Crystal	Symmetry	Case	Functional	Result	observed
NbW2Mo3C6	P3m1	under uniaxial strain of +3% in the [11-20] direction	r²SCAN	density of states within about 0.4 eV of the Fermi energy 0.271 states/eV per atom; E_strained − E_unstrained 13.59 meV per atom; uniaxial stress (tension positive) 13.83 GPa	-
NbRu3O8	Cmmm	-	LDA	density of states within about 0.4 eV of the Fermi energy 0.547 states/eV per atom	-
ordered TiSi0.625Ge0.375	Pm	-	SCAN	density of states within about 0.4 eV of the Fermi energy 0.510 states/eV per atom	-
Y3Ni13B2	P6/mmm	at a pressure of 3 GPa	GGA-PBEsol	density of states within about 0.4 eV of the Fermi energy 0.760 states/eV per atom; spin polarization P close to the Fermi level -10.78 %; maximum local spin moment 0.183 μB	-
Ta2C	Pbcn	on the lattice of Mo2C	WC	density of states within about 0.4 eV of the Fermi energy 0.335 states/eV per atom	-
FeGeO3	C2/c	-	r²SCAN	density of states within about 0.4 eV of the Fermi energy 0.102 states/eV per atom; spin polarization P close to the Fermi level -90.78 %; maximum local spin moment 3.434 μB	-
Zr3Mo3C2N4	P3m1	-	LDA	density of states within about 0.4 eV of the Fermi energy 0.434 states/eV per atom	-
Sc3Fe2Si3	Cmcm	+3.38% shear deformation between [100] and [010]	TPSS	density of states within about 0.4 eV of the Fermi energy 0.603 states/eV per atom	-
W2MoVS8	Pmm2	biaxially strained by -1.5% in the (010) plane	PBE+D3(BJ)	density of states within about 0.4 eV of the Fermi energy 0.242 states/eV per atom; E_strained − E_unstrained 7.061 meV per atom; average in-plane stress (tensile positive) -4.441 GPa	-
dicalcium ruthenate	Cmce	under uniaxial strain of -0.75% in the [010] direction	GGA-PBEsol	density of states within about 0.4 eV of the Fermi energy 0.414 states/eV per atom; spin polarization P close to the Fermi level -7.25 %; maximum local spin moment 0.805 μB; E_strained − E_unstrained 0.278 meV per atom; uniaxial stress (tension positive) -0.863 GPa	unstrained Ca2RuO4 (S-Pbca (insulating)): ordered moment 1.3 μB (for Ru, neutron powder diffraction)
Ti5NbC3N3	Cm	-	BLYP	density of states within about 0.4 eV of the Fermi energy 0.343 states/eV per atom	-
WTa3O8	Pmmm	-	LAK	density of states within about 0.4 eV of the Fermi energy 0.387 states/eV per atom	-